We ran GGA-PBEsol on In3GaAsSb3 [Cm] and found that its lattice constant a is 14.74 Å, its lattice constant b is 4.463 Å, its lattice constant c is 7.749 Å, its density is 5.652 g/cm³, its mean distance to the nearest neighbour is 2.649 Å and its β of the conventional cell is 100.0 °. We ran DFT-LDA on Ta₆CN₂ [P312, no. 149] (uniaxial [0001] strain of +2.4%) and found that its lattice constant a is 5.237 Å, its lattice constant c is 5.000 Å, its density is 15.74 g/cm³, its mean distance to the nearest neighbour is 2.148 Å, its shortest distance from Ta to its first shell of neighbours is 2.147 Å and its longest distance from Ta to its first shell of neighbours is 2.156 Å. When ScIn₂AlO₆ [R3, no. 146] (100% unlike-species pairs, R3 ordering) is calculated with GGA-PBEsol, the lattice constant a is 5.271 Å, the lattice constant c is 13.98 Å, the density is 5.885 g/cm³ and the mean distance to the nearest neighbour is 1.988 Å. When In₂GeSiO₇ [Cm, no. 8] (+1.5% (001) biaxial strain) is calculated with r²SCAN, the lattice constant a is 6.757 Å, the lattice constant b is 8.878 Å, the lattice constant c is 4.776 Å, the density is 5.267 g/cm³, the mean distance to the nearest neighbour is 1.760 Å and the shortest distance from O to its first shell of neighbours is 1.612 Å. We ran GGA-PBE on Co3Ni2Si10 [C2/m] (+2.4% biaxial strain in the (001) plane) and found that its lattice constant a is 12.91 Å, its lattice constant b is 3.892 Å, its lattice constant c is 9.277 Å, its density is 4.798 g/cm³, its mean distance to the nearest neighbour is 2.322 Å and its shortest distance from Ni to its first shell of neighbours is 2.350 Å. When Cd₃Br₄Cl₂ [P1̄, no. 2] (-1.2% (100) biaxial strain) is calculated with r2SCAN+D3(BJ), the lattice constant a is 6.650 Å, the lattice constant b is 6.736 Å, the lattice constant c is 6.743 Å, the density is 4.918 g/cm³, the mean distance to the nearest neighbour is 2.700 Å and the shortest distance from Br to its first shell of neighbours is 2.761 Å. We ran GGA-PBE on strontium titanium oxide [R3m, no. 160] and found that its lattice constant a is 5.581 Å, its lattice constant c is 6.860 Å, its density is 4.939 g/cm³ and its mean distance to the nearest neighbour is 2.058 Å. Experimentally, SrTiO3 (isometric, Pm-3m) has a density of 5.13 g/cm³ (single crystal). When Ga2Al2SbPAs2 [Aem2] (-4.5% biaxial strain in the (010) plane) is calculated with r²SCAN, the lattice constant a is 7.756 Å, the lattice constant b is 8.375 Å, the lattice constant c is 10.95 Å, the density is 4.634 g/cm³, the mean distance to the nearest neighbour is 2.384 Å and the shortest distance from Ga to its first shell of neighbours is 2.383 Å. We ran GGA-PBE on strontium metagermanate [R32, no. 155] and found that its lattice constant a is 5.758 Å, its lattice constant c is 13.77 Å, its density is 5.249 g/cm³, its mean distance to the nearest neighbour is 2.053 Å, its shortest distance from O to its first shell of neighbours is 1.958 Å and its longest distance from O to its first shell of neighbours is 2.034 Å. As measured, SrGeO3 (triclinic, P-1) has a density of 4.47 g/cm³ (direct density measurement). We ran GGA-PBEsol on IrCo₃ [P6̄m2, no. 187] and found that its lattice constant a is 2.584 Å, its lattice constant c is 7.991 Å, its density is 13.26 g/cm³ and its mean distance to the nearest neighbour is 2.460 Å. When KLaSnNbO6 [F-43m] (at 2.5 GPa) is calculated with GGA-PBEsol, the lattice constant a is 8.037 Å, the density is 6.214 g/cm³ and the mean distance to the nearest neighbour is 2.166 Å. When RbKAs₂F₁₂ [P1̄, no. 2] (-1.6% (001) biaxial strain) is calculated with GGA-PBEsol, the lattice constant a is 4.920 Å, the lattice constant b is 4.923 Å, the lattice constant c is 10.10 Å, the density is 3.517 g/cm³, the mean distance to the nearest neighbour is 1.898 Å and the shortest distance from As to its first shell of neighbours is 1.749 Å. When Nb₈Ni₂SnSi [P422, no. 89] is calculated with GGA-PBEsol, the lattice constant a is 6.250 Å, the lattice constant c is 5.050 Å, the density is 8.479 g/cm³ and the mean distance to the nearest neighbour is 2.550 Å. We ran GGA-PBE on MgZnO₂ [R3m, no. 160] and found that its lattice constant a is 3.270 Å, its lattice constant c is 15.91 Å, its density is 4.114 g/cm³, its mean distance to the nearest neighbour is 1.991 Å and its shortest distance from Zn to another atom is 2.001 Å. When TiAl2 [Cmmm] (+1.2% uniaxial strain along [100]) is calculated with GGA-PBE, the lattice constant a is 3.981 Å, the lattice constant b is 12.13 Å, the lattice constant c is 3.992 Å, the density is 3.509 g/cm³, the mean distance to the nearest neighbour is 2.740 Å and the shortest distance from Ti to its first shell of neighbours is 2.745 Å. In the lab, TiAl2 (Cmmm) shows a = 3.959, b = 12.094 Å (diffraction, on the paper's own axes). In the lab, unstrained TiAl2 (I41/amd) shows a density of 3.512 g/cm³ (X-ray density). We ran rev-vdW-DF2 on Y₂AuAlTe₅ [P3m1, no. 156] and found that its lattice constant a is 4.248 Å, its lattice constant c is 17.10 Å, its density is 6.462 g/cm³, its mean distance to the nearest neighbour is 2.930 Å, its shortest distance from Y to its first shell of neighbours is 2.953 Å and its longest distance from Y to its first shell of neighbours is 3.225 Å. We ran GGA-PBE on trigonal K₃NaCr₂O₈ (external pressure of 6 GPa) and found that its lattice constant a is 5.645 Å, its lattice constant c is 7.321 Å, its density is 3.060 g/cm³, its mean distance to the nearest neighbour is 1.894 Å, its shortest distance from Cr to its first shell of neighbours is 1.630 Å and its longest distance from Cr to its first shell of neighbours is 1.655 Å. In experiments on K3NaCr2O8 (hexagonal, P-3m1) at ambient pressure, the density is 2.767 g/cm³. In experiments on K3NaCr2O8 (P-3m1) at ambient pressure, a = 5.857, c = 7.521 Å (X-ray diffraction). We ran GGA-PBE on Hf₂TiO₆ [Immm, no. 71] and found that its lattice constant a is 3.562 Å, its lattice constant b is 5.013 Å, its lattice constant c is 10.58 Å, its density is 8.800 g/cm³ and its mean distance to the nearest neighbour is 2.138 Å. When SiNb₂N₃ [P3̄m1, no. 164] (-2.4% (0001) biaxial strain) is calculated with GGA-PBE, the lattice constant a is 2.792 Å, the lattice constant c is 16.82 Å, the density is 7.486 g/cm³, the mean distance to the nearest neighbour is 2.050 Å, the shortest distance from N to its first shell of neighbours is 1.897 Å and the longest distance from N to its first shell of neighbours is 2.198 Å. We ran r²SCAN on rock-salt BaS [Fm-3m] (at 1 GPa) and found that its lattice constant a is 6.376 Å, its density is 4.340 g/cm³, its mean distance to the nearest neighbour is 3.188 Å, its shortest distance from Ba to its first shell of neighbours is 3.188 Å, its longest distance from Ba to its first shell of neighbours is 3.188 Å and its change in volume is -2.093 %. In experiments on BaS (Fm-3m) at ambient pressure, the density is 4.25 g/cm³ (given as specific gravity). In experiments on BaS (face-centered cubic, Fm-3m) at ambient pressure, a = 6.37 Å. When Ta₃Mo [P4/mmm, no. 123] (-0.75% (001) biaxial strain) is calculated with DFT-LDA, the lattice constant a is 4.517 Å, the lattice constant c is 3.247 Å, the density is 16.01 g/cm³, the mean distance to the nearest neighbour is 2.781 Å, the shortest distance from Mo to its first shell of neighbours is 2.781 Å and the longest distance from Mo to its first shell of neighbours is 2.781 Å. When TaTi₂C₂Si [P6̄m2, no. 187] is calculated with r²SCAN, the lattice constant a is 3.104 Å, the lattice constant c is 17.66 Å, the density is 7.412 g/cm³, the mean distance to the nearest neighbour is 2.233 Å, the shortest distance from Si to its first shell of neighbours is 2.658 Å and the longest distance from Si to its first shell of neighbours is 2.693 Å. When KGd₂CuS₄ [Cmcm, no. 63] is calculated with PBE+U, the lattice constant a is 4.005 Å, the lattice constant b is 13.68 Å and the lattice constant c is 13.86 Å. We ran GGA-PBE on HfTi₂GeO₈ [Cm, no. 8] and found that its lattice constant a is 10.68 Å, its lattice constant b is 3.858 Å, its lattice constant c is 7.654 Å, its density is 5.366 g/cm³, its mean distance to the nearest neighbour is 1.943 Å and its β of the conventional cell is 111.3 °. We ran PBE+D3(BJ) on AuSbAsCl [P3m1] (at 6 GPa) and found that its lattice constant a is 3.552 Å, its lattice constant c is 22.71 Å, its density is 8.614 g/cm³, its mean distance to the nearest neighbour is 2.696 Å, its shortest distance from As to its first shell of neighbours is 2.575 Å and its longest distance from As to its first shell of neighbours is 2.804 Å. When CuMnP₂O₈ [P2₁/m, no. 11] is calculated with PBE+U, the lattice constant a is 5.166 Å, the lattice constant b is 6.052 Å, the lattice constant c is 10.13 Å and the β of the conventional cell is 94.10 °. We ran PBE+D3(BJ) on In₂SeS [P6̄m2, no. 187] (external pressure of 1.5 GPa) and found that its lattice constant a is 3.925 Å, its lattice constant c is 15.93 Å, its density is 5.323 g/cm³, its mean distance to the nearest neighbour is 2.584 Å, its shortest distance from Se to its first shell of neighbours is 2.628 Å and its longest distance from Se to its first shell of neighbours is 2.628 Å. When CdZn₂O₃ [P6₃mc, no. 186] is calculated with GGA-PBEsol, the lattice constant a is 3.315 Å, the lattice constant c is 16.50 Å, the density is 6.159 g/cm³, the mean distance to the nearest neighbour is 1.990 Å, the shortest distance from Zn to its first shell of neighbours is 1.938 Å and the longest distance from Zn to its first shell of neighbours is 2.005 Å. When CrFeO3 [R32] is calculated with GGA-PBE, the lattice constant a is 5.020 Å, the lattice constant c is 13.67 Å, the density is 5.204 g/cm³, the mean distance to the nearest neighbour is 1.954 Å, the shortest distance from Cr to its first shell of neighbours is 1.951 Å and the longest distance from Cr to its first shell of neighbours is 2.030 Å. Experiment gives CrFeO3 (R-3c) a density of 5 g/cm³. We ran GGA-PBEsol on Co3Pt3Al2 [Fmmm] (no spin) and found that its lattice constant a is 7.229 Å, its lattice constant b is 7.469 Å, its lattice constant c is 7.525 Å, its density is 13.34 g/cm³ and its mean distance to the nearest neighbour is 2.599 Å. When Al₄P₃As [Amm2, no. 38] is calculated with GGA-PBE, the lattice constant a is 3.932 Å, the lattice constant b is 7.865 Å, the lattice constant c is 11.12 Å, the density is 2.663 g/cm³ and the mean distance to the nearest neighbour is 2.395 Å. When CsYTi₂O₆ [P4/mmm, no. 123] (external pressure of 7.5 GPa) is calculated with GGA-PBE, the lattice constant a is 3.933 Å, the lattice constant c is 7.722 Å, the density is 5.749 g/cm³, the mean distance to the nearest neighbour is 2.092 Å, the shortest distance from O to its first shell of neighbours is 1.896 Å and the longest distance from O to its first shell of neighbours is 1.985 Å.